Simulation summary

Compound	Space group	System	observed	Theory	Theoretical VBM–CBM gap [eV]
cabriite (Pd2CuSn)	-	-	-	DFT (r2SCAN)	0.00
SnZrS3Te	P3m1	-	-	hybrid DFT (HSE06)	0.00
SrCaY4O8	No. 38	-	-	WC	3.06
iridium (Ir)	-	(110)-plane biaxial strain: +1.5%	unstrained Ir (fcc, Fm-3m): band gap 0 eV (a metal, no gap)	MN12-SX	0.00
RbNa2P	No. 160	-	-	DFT (PBEsol)	0.00
nickel monogermanide (NiGe)	No. 12	(001)-plane biaxial strain: +1%	-	DFT (r2SCAN)	0.00
X2-yttrium oxyorthosilicate	-	-	optical gap 6.69 eV (8 K)	r²SCAN+rVV10	5.34
Ga3Al3P4N2	P3m1	-1.2% biaxial strain in the (11-20) plane	-	hybrid DFT (HSE06)	0.63